Cs2TiSnW2O8(AsO4)2 [Pm] was studied in r2SCAN, where its volume equals 18.3 Å³/atom.
Within r2SCAN, tetragonal Fe₅SiB₂ [I4/mcm, tetragonal] is found to have a volume of 9.9 Å³/atom.
hexagonal V₂MoC₃ [P6̄m2, hexagonal] was studied in r2SCAN, where its volume equals 9.5 Å³/atom.
beta-GaSe [P6₃/mmc, hexagonal] was studied in r2SCAN, where its volume equals 25.7 Å³/atom. Experimentally, it has a volume of 24.13 Å³/atom (diffraction).
orthorhombic Ag₆TlSe [Cmcm, orthorhombic] was studied in r2SCAN+rVV10, where its volume equals 19.8 Å³/atom.
Within r2SCAN+U, rhombohedral PrCuO₃ [R3̄c, rhombohedral] is found to have a volume of 11.3 Å³/atom.
Within r2SCAN, face-centered cubic Zr is found to have a volume of 23.3 Å³/atom. In experiments on Zr (Im-3m), the volume is 23.72 Å³/atom (diffraction).
Within HSE06+D3, TeSe2 [R-3m] is found to have a volume of 28.4 Å³/atom.
Within r2SCAN+rVV10, trigonal KZnAlAs₂ [P3m1, trigonal] is found to have a volume of 23.4 Å³/atom.
rhombohedral CuAmO₂ [R3̄m, rhombohedral] was studied in r2SCAN+U, where its volume equals 16.8 Å³/atom.
orthorhombic Ga₄Al₂P₄S₃ [Imm2, orthorhombic] was studied in r2SCANh, where its volume equals 21.0 Å³/atom.
cubic Li₂NiCuH₆ [Fm3̄m, cubic] was studied in r2SCAN, where its volume equals 7.1 Å³/atom.
trigonal Rb₃ReO₅ [P3₁21, trigonal] was studied in r2SCAN0, where its volume equals 19.1 Å³/atom.
Within HSE06, orthorhombic Be₃GeSiON₄ [Imm2, orthorhombic] is found to have a volume of 8.3 Å³/atom.
Nowotny–Juza LiCdAs was studied in r2SCAN, where its volume equals 20.6 Å³/atom.
Within r2SCAN+rVV10, tetragonal ZnBeSe₂ [I4̄2d, tetragonal] is found to have a volume of 19.6 Å³/atom.
Within r2SCAN, orthorhombic Y₄CoN₅ [Immm, orthorhombic] is found to have a volume of 13.4 Å³/atom.
monoclinic BaCr₂VO₆ [C2/m, monoclinic] was studied in r2SCAN+U, where its volume equals 13.9 Å³/atom.
Bi2Ti2O7 [P21] was studied in r2SCAN+U, where its volume equals 12.8 Å³/atom.
triclinic Ba₇SrCaSi₁₂O₁₅(CN₂)₆N₈ [P1, triclinic] was studied in PBE0, where its volume equals 15.2 Å³/atom.
tetragonal AlTa₂O₆ [P4₂/mnm, tetragonal] was studied in r2SCAN, where its volume equals 10.7 Å³/atom.
Within r2SCAN, Mg2Pb [Fm-3m] is found to have a volume of 26.4 Å³/atom. When it is measured, the volume is 26.62 Å³/atom (diffraction).
Within r2SCAN, rhombohedral PdBr₂ [R3̄, rhombohedral] is found to have a volume of 28.4 Å³/atom. When PdBr2 (C2/c) is measured, the volume is 27.39 Å³/atom (diffraction).
K2NiF5 [Pnma] was studied in r2SCAN+U, where its volume equals 14.1 Å³/atom.
tetragonal SrLa₃Mn₄Sn₄ [P4/nmm, tetragonal] was studied in r2SCAN, where its volume equals 26.9 Å³/atom.
monoclinic CdZn₃Se₄ [P2₁, monoclinic] was studied in r2SCAN+rVV10, where its volume equals 23.8 Å³/atom.
Within r2SCAN+rVV10, tetragonal NaLiZnGeSe₄ [I4̄, tetragonal] is found to have a volume of 24.3 Å³/atom.
Within r2SCAN+rVV10, Pt2IrTe4 [R-3m] is found to have a volume of 23.4 Å³/atom.
Within r2SCAN, HfSnO3 [R-3c] (no spin) is found to have a volume of 13.7 Å³/atom.
Within r2SCAN+rVV10, triclinic Ca₄CoHf₅Ti₅TaO₂₈ [P1, triclinic] is found to have a volume of 11.4 Å³/atom.
tetragonal Y₂Ti₂O₅S₂ [I4/mmm, tetragonal] was studied in r2SCAN+rVV10, where its volume equals 14.7 Å³/atom.
Within r2SCAN, monoclinic BaCaMgWN₄ [P2₁/c, monoclinic] is found to have a volume of 15.9 Å³/atom.